Calculated properties

NaPuCl4 (P4/mmm) was studied in HSE06, where its calculated minimum direct band gap equals 3.30 eV.

Ba3CuRu2O9 (C2/m) was studied in HSE06, where its calculated minimum direct band gap equals 2.37 eV.

Within HSE06, Cs4KF5 (I4/m) is found to have a calculated minimum direct band gap of 7.43 eV and a calculated band gap including spin-orbit coupling of 7.29 eV.

Within r²SCAN, NaZn2(SeO3)2(OH) (Pnma) is found to have a calculated minimum direct band gap of 4.56 eV.

C10H14F6N2O4V2 (P-1) was studied in HSE06, where its calculated minimum direct band gap equals 2.54 eV.

In the lab, CsTaN2 (Fd-3m) shows a band gap of 2.2 eV (powder, diffuse reflectance). filled beta-cristobalite-type CsTaN2 (Fd-3m) was studied in HSE06, where its calculated minimum direct band gap equals 3.15 eV, its calculated band gap including spin-orbit coupling equals 3.07 eV and its calculated lowest direct bandgap including spin-orbit interaction equals 3.07 eV.

Ra3SrSn2O6 (P-3m1) was studied in HSE06, where its calculated minimum direct band gap equals 2.97 eV, its calculated band gap including spin-orbit coupling equals 2.63 eV and its calculated lowest direct bandgap including spin-orbit interaction equals 2.96 eV.

In experiments on CuSiO3 (dehydrated dioptase, R-3), the band gap is 3.52 eV (powder, 300 K, UV-VIS reflectance). Within HSE06, copper(II) metasilicate (Pmma) is found to have a calculated minimum direct band gap of 4.32 eV.

RbKBr2 (P4/mmm) was studied in HSE06, where its calculated minimum direct band gap equals 5.56 eV, its calculated band gap including spin-orbit coupling equals 5.38 eV and its calculated lowest direct bandgap including spin-orbit interaction equals 5.38 eV.

Cs3KZn2Br8 (P-3m1) was studied in r²SCAN+rVV10, where its calculated minimum direct band gap equals 4.47 eV.

Within r²SCAN+U, CsCoHP3O10 (C2) is found to have a calculated minimum direct band gap of 1.65 eV.

Within HSE06, Mg3O(OH)4 (P-3m1) is found to have a calculated minimum direct band gap of 5.84 eV and a calculated band gap including spin-orbit coupling of 5.83 eV.

Na4CP2O7·2H2O (P-4) was studied in HSE06, where its calculated minimum direct band gap equals 3.81 eV and its calculated band gap including spin-orbit coupling equals 3.79 eV.

RbTiF4 (P4/mbm) was studied in HSE06, where its calculated minimum direct band gap equals 3.47 eV.

Within HSE06, KCoMoCl6 (C2) is found to have a calculated minimum direct band gap of 3.32 eV.

Mg4Te3S (Pmm2) was studied in HSE06, where its calculated minimum direct band gap equals 2.74 eV, its calculated band gap including spin-orbit coupling equals 2.55 eV and its calculated lowest direct bandgap including spin-orbit interaction equals 2.55 eV.